Computed values

Compound	Symmetry	Functional	Remark	Result	experiment
MnPt6Ta	P4/mmm	DFT (r2SCAN)	-	elastic modulus c11 350 GPa; elastic modulus c12 197 GPa; elastic modulus c13 202 GPa; elastic modulus c33 340 GPa; elastic modulus c44 130 GPa; elastic modulus c66 124 GPa	-
CrI2	Cmc21	r2SCAN+U+rVV10	-	elastic modulus c44 6.3 GPa; elastic modulus c55 6.3 GPa; elastic modulus c66 11.2 GPa	-
Sc2Zn2Zr3	R3m	DFT (r2SCAN)	-	elastic modulus c11 155 GPa; elastic modulus c12 52.3 GPa; elastic modulus c13 45.1 GPa; elastic modulus c33 173 GPa; elastic modulus c44 36.5 GPa; elastic modulus c14 16.4 GPa	-
O4SbY	P21/c	DFT (r2SCAN)	elastically unstable	elastic modulus c11 237 GPa; elastic modulus c12 98.5 GPa; elastic modulus c13 87.4 GPa; elastic modulus c22 317 GPa; elastic modulus c23 103 GPa; elastic modulus c33 316 GPa	-
BaMgSr14	Amm2	DFT (r2SCAN)	-	elastic modulus c11 27.4 GPa; elastic modulus c12 3.6 GPa; elastic modulus c13 4.6 GPa; elastic modulus c22 20.8 GPa; elastic modulus c23 11.7 GPa; elastic modulus c33 18.9 GPa	-
FeLi2O8S2	P21/c	r2SCAN+U	-	elastic modulus c11 94.2 GPa; elastic modulus c12 42.4 GPa; elastic modulus c13 25.8 GPa; elastic modulus c22 91.9 GPa; elastic modulus c23 30.6 GPa; elastic modulus c33 67.9 GPa	-
AgBi2F12	P-1	r2SCAN+rVV10	-	elastic modulus c44 12.1 GPa; elastic modulus c55 16.7 GPa; elastic modulus c66 4.5 GPa; elastic modulus c14 -3.6 GPa; elastic modulus c15 -3.6 GPa; elastic modulus c16 0.2 GPa	-
C4H4O2	P-1	r2SCAN+rVV10	-	elastic modulus c11 27.9 GPa; elastic modulus c12 16.3 GPa; elastic modulus c13 10.0 GPa; elastic modulus c22 21.9 GPa; elastic modulus c23 5.8 GPa; elastic modulus c33 19.9 GPa	-
C7H5KOS	C2/c	r2SCAN+rVV10	-	elastic modulus c11 30.1 GPa; elastic modulus c12 10.1 GPa; elastic modulus c13 8.6 GPa; elastic modulus c22 21.2 GPa; elastic modulus c23 10.3 GPa; elastic modulus c33 26.7 GPa	-
H29I2Na5O24	P-1	r2SCAN+rVV10	-	elastic modulus c24 -1.4 GPa; elastic modulus c25 -1.8 GPa; elastic modulus c26 2.4 GPa; elastic modulus c34 -2.8 GPa; elastic modulus c35 -0.7 GPa; elastic modulus c36 5.1 GPa	-
ScAuSb2	Cm	DFT (r2SCAN)	-	elastic modulus c44 52.2 GPa; elastic modulus c55 10.8 GPa; elastic modulus c66 16.5 GPa; elastic modulus c15 -7.5 GPa; elastic modulus c25 -4.8 GPa; elastic modulus c35 -2.4 GPa	-
Hf3Ni4Sb4	I-42m	DFT (r2SCAN)	-	elastic modulus c11 226 GPa; elastic modulus c12 72.4 GPa; elastic modulus c13 71.1 GPa; elastic modulus c33 219 GPa; elastic modulus c44 67.2 GPa; elastic modulus c66 73.2 GPa	-
MgRhPt6	P4/mmm	DFT (r2SCAN)	-	elastic modulus c11 371 GPa; elastic modulus c12 140 GPa; elastic modulus c13 183 GPa; elastic modulus c33 315 GPa; elastic modulus c44 100 GPa; elastic modulus c66 62.3 GPa	-
BiNTi3	Cmcm	DFT (r2SCAN)	-	elastic modulus c44 59.6 GPa; elastic modulus c55 67.3 GPa; elastic modulus c66 64.2 GPa	-
Co2Ni13	P-1	DFT (r2SCAN)	-	elastic modulus c44 96.3 GPa; elastic modulus c55 123 GPa; elastic modulus c66 93.6 GPa; elastic modulus c14 -0.3 GPa; elastic modulus c15 3.7 GPa; elastic modulus c16 -41.1 GPa	-
C18H30Ag6N4O18S2	P-1	r2SCAN+rVV10	-	elastic modulus c24 -2.4 GPa; elastic modulus c25 -0.4 GPa; elastic modulus c26 -0.5 GPa; elastic modulus c34 3.9 GPa; elastic modulus c35 -0.7 GPa; elastic modulus c36 0.0 GPa	-
In2NiPt2ZnZr3	Amm2	DFT (r2SCAN)	-	elastic modulus c11 196 GPa; elastic modulus c12 105 GPa; elastic modulus c13 118 GPa; elastic modulus c22 243 GPa; elastic modulus c23 100 GPa; elastic modulus c33 244 GPa	-
Ba8Sr2Ca	C2/m	DFT (r2SCAN)	-	elastic modulus c44 9.3 GPa; elastic modulus c55 6.9 GPa; elastic modulus c66 5.0 GPa; elastic modulus c15 -1.2 GPa; elastic modulus c25 -2.7 GPa; elastic modulus c35 4.3 GPa	-
In2MgTe4	R-3m	r2SCAN+rVV10	-	elastic modulus c11 56.7 GPa; elastic modulus c12 24.6 GPa; elastic modulus c13 12.1 GPa; elastic modulus c33 42.3 GPa; elastic modulus c44 9.3 GPa; elastic modulus c14 -2.0 GPa	-
CrF6Pd	P-1	r2SCAN+U	-	elastic modulus c24 -25.5 GPa; elastic modulus c25 9.3 GPa; elastic modulus c26 -4.3 GPa; elastic modulus c34 6.9 GPa; elastic modulus c35 -6.7 GPa; elastic modulus c36 -5.5 GPa	-
rutile F2Ni	-	r2SCAN+U	-	elastic modulus c11 146 GPa; elastic modulus c12 118 GPa; elastic modulus c13 95.7 GPa; elastic modulus c33 222 GPa; elastic modulus c44 45.5 GPa; elastic modulus c66 104 GPa	C11 145 GPa (300 K, ultrasonic pulse superposition), C12 110.4 GPa (300 K, ultrasonic pulse superposition), C13 90.9 GPa (300 K, ultrasonic pulse superposition), C33 220.8 GPa (300 K, ultrasonic pulse superposition), C44 46.5 GPa (300 K, ultrasonic pulse superposition), C66 99.4 GPa (300 K, ultrasonic pulse superposition)
Al6Ge2Ru	P-62m	DFT (r2SCAN)	-	elastic modulus c11 171 GPa; elastic modulus c12 81.9 GPa; elastic modulus c13 53.1 GPa; elastic modulus c33 149 GPa; elastic modulus c44 41.0 GPa	-
MgO4Te	P2/c	DFT (r2SCAN)	-	elastic modulus c46 2.5 GPa	-
AlPtScSi	C2/m	DFT (r2SCAN)	-	elastic modulus c46 9.6 GPa	-